Computed values

BaAl₂HfO₆ (P4/mmm, tetragonal)
functional: PW91
average volume per atom: 10.8 Å^3/atom

PbSnSb₂ (R3m, rhombohedral)
functional: PBE+D3(BJ)
average volume per atom: 40.1 Å^3/atom

Ag3Cu3SnSb (Pmm2), at 8 GPa
functional: GGA-PBE
average volume per atom: 16.1 Å^3/atom

CrNbN₂ (R-3m, rhombohedral), pressure: 20 GPa
functional: GGA-PBEsol
average volume per atom: 8.9 Å^3/atom

Bi (I4₁/amd, tetragonal)
functional: PET-OMAD-S (machine-learned potential)
average volume per atom: 32.3 Å^3/atom
expt.: Bi (R-3m): volume = 34.99 Å³/atom (4 K, diffraction)

ordered YSc₀.₅In₀.₅N₂ (R-3m, rhombohedral)
functional: GGA-PBE
average volume per atom: 13.5 Å^3/atom

GeC₇ (P-43m, cubic), biaxially strained by -1% in the (001) plane
functional: GFN1-xTB (tight binding)
average volume per atom: 7.0 Å^3/atom

LiBiTeO6 (Imma), +1% biaxial strain in the (001) plane
functional: r²SCAN
average volume per atom: 15.6 Å^3/atom

ZrMoN2 (P-3m1), at 7.5 GPa
functional: MACE-MPA-0 (machine-learned potential)
average volume per atom: 11.1 Å^3/atom

Bi₂RuFeO₆ (C2/m, monoclinic)
functional: GGA-PBE
average volume per atom: 12.8 Å^3/atom

ErFe₂As₂ (P4/nmm, tetragonal)
functional: GGA-PBE
average volume per atom: 15.6 Å^3/atom

ordered HgSe₀.₂₅Te₀.₇₅ (P-43m, cubic), -3.6% uniaxial deformation along [111]
functional: r²SCAN
average volume per atom: 33.5 Å^3/atom

zincblende WC
functional: GGA-PBEsol
average volume per atom: 12.7 Å^3/atom
expt.: WC (P-6m2): volume = 10.38 Å³/atom (diffraction)

CrNb2N3 (I4/mmm)
functional: GGA-PBE
remark: not the ground state
average volume per atom: 10.3 Å^3/atom

Ga4Se3S (P3m1)
functional: r2SCAN+D4
average volume per atom: 23.8 Å^3/atom

ordered CoGe₀.₅Si₀.₅ (P2₁, monoclinic), biaxially strained by -1.6% in the (100) plane
functional: GGA-PBE
average volume per atom: 11.5 Å^3/atom

Cu2O (Pn-3m), +1.2% biaxial strain in the (111) plane
functional: GGA-PBEsol
average volume per atom: 12.8 Å^3/atom
expt.: unstrained Cu2O (Pn-3m): volume = 12.96 Å³/atom (diffraction)

hexagonal La₂O₃ (P-3m1, trigonal), biaxially strained by -3% in the (11-20) plane
functional: GGA-PBE
average volume per atom: 16.4 Å^3/atom
expt.: unstrained La2O3 (Ia-3): volume = 18.62 Å³/atom (diffraction)

LiCu (Pm-3m)
functional: GGA-PBEsol
remark: doubtful
average volume per atom: 12.4 Å^3/atom

IrNi7Ge2Si6 (Pm), +3% biaxial strain in the (001) plane
functional: GGA-PBE
average volume per atom: 13.3 Å^3/atom

Au₂P₃ (C2/m, monoclinic)
functional: PET-OMat-S (machine-learned potential)
average volume per atom: 19.4 Å^3/atom
expt.: volume = 18.77 Å³/atom (diffraction)

VPt₂Se₄Te₂ (C2/m, monoclinic)
functional: DFT-LDA
average volume per atom: 21.6 Å^3/atom

HfZrTiN₃ (P3m1, trigonal), biaxially strained by -1.6% in the (0001) plane
functional: MACE-MPA-0 (machine-learned potential)
average volume per atom: 11.0 Å^3/atom

ordered TiGa₀.₅Al₀.₅ (P4/mmm, tetragonal), +3% uniaxial deformation along [110]
functional: GGA-PBE
average volume per atom: 16.2 Å^3/atom

Sn5Ge7 (Cm)
functional: BLYP
average volume per atom: 31.6 Å^3/atom

SiO₂ (I4₁/amd, tetragonal)
functional: GGA-PBE
average volume per atom: 8.8 Å^3/atom
expt.: SiO2 (P3121): volume = 12.56 Å³/atom (diffraction)

AgNiO4 (Amm2)
functional: GGA-PBE
average volume per atom: 10.7 Å^3/atom

Ni₃AgAl₄ (Cmmm, orthorhombic), biaxially strained by -1.5% in the (001) plane
functional: GGA-PBEsol
average volume per atom: 12.6 Å^3/atom

AlN (P63/mmc)
functional: DFT-LDA
average volume per atom: 14.8 Å^3/atom
expt.: AlN (P63mc): volume = 10.43 Å³/atom (diffraction)

CrTiN₂ (P4/mmm, tetragonal)
functional: PET-OMat-S (machine-learned potential)
average volume per atom: 9.2 Å^3/atom

TaWN₂ (P-6m2, hexagonal)
functional: GGA-PBE
average volume per atom: 10.6 Å^3/atom

InAlO₃ (P6₃/mmc, hexagonal)
functional: PET-MAD-S 1.6 (machine-learned potential)
average volume per atom: 10.9 Å^3/atom